Simulation summary

formula, space group, case, method, remark, result, expt.
C18H10Cl2P2O4, "P21/c, no. 14", -, r2SCAN+D3(BJ), -, formation energy -0.18 eV per atom, -
YIrGe2, "Cmcm, no. 63", P = 6 GPa, r2SCAN, -, lattice constant a 4.066 Å; lattice constant b 16.80 Å; lattice constant c 4.333 Å; density 9.569 g/cm³; mean distance to the nearest neighbour 2.559 Å; shortest distance from Y to its first shell of neighbours 3.088 Å, -
W2Rh2CoAl5, P1, P1 order, PBEsol, -, volume 13.7 Å³ per atom, -
IrCo5Al6, "Cmmm, no. 65", -, r2SCAN, -, density of states within about 0.4 eV of the Fermi level 0.417 states/eV per atom; shear modulus (Hill average) 132.1 GPa; Young's modulus (Hill average) 326.6 GPa; Poisson's ratio (Hill average) 0.236; longitudinal speed of sound in a polycrystal 7.053 km/s; transverse speed of sound in a polycrystal 4.146 km/s, -
C6Cl8O4, P-1, -, r2SCAN+rVV10, -, formation energy -0.48 eV per atom, -
Mn2Rh3As, P-3m1, -, PET-OMat-S (machine-learned potential), -, volume 14.3 Å³ per atom, -
TiTaNiAl5, "P4/mmm, no. 123", -, HSE12, doubtful, volume 15.3 Å³ per atom, -
Nb2Pd, "Fmmm, no. 69", -, PET-OMat-S (machine-learned potential), -, bulk modulus 170 GPa, -
Sn6Pb2O, "P-3m1, no. 164", -, PBEsol, -, density 8.506 g/cm³; mean distance to the nearest neighbour 2.671 Å; lattice constant a 6.807 Å; lattice constant c 5.559 Å; mean distance from the Sn site to its first shell of neighbours 2.475 Å, -
orthorhombic CHN, Imm2, -, HSE06+D3, doubtful: two programs disagree under rVV10, volume 13.7 Å³ per atom, -
LaAlSe2, "Cm, no. 8", -, HSE06, doubtful: it includes the strain energy of another functional's geometry, formation energy -1.56 eV per atom, -
Y4SeS2, R-3m, -, r2SCAN, -, bulk modulus 77 GPa, -
CdMn3Se2Te2, "R3m, no. 160", -, MACE-MPA-0 (machine-learned potential), not the ground state, formation energy -0.34 eV per atom, -
Ag5FBr4, "I4/mmm, no. 139", -, GFN1-xTB (tight binding), -, volume 24.6 Å³ per atom, -
lithium aluminate, "P63/mmc, no. 194", -, MS2, -, volume 9.9 Å³ per atom, LiAlO2 (P41212): volume = 10.52 Å³/atom (diffraction)
NiPt3Te4, "Fmmm, no. 69", "biaxial ε_∥ = +1%, (001) plane", PBEsol, -, volume 25.6 Å³ per atom, -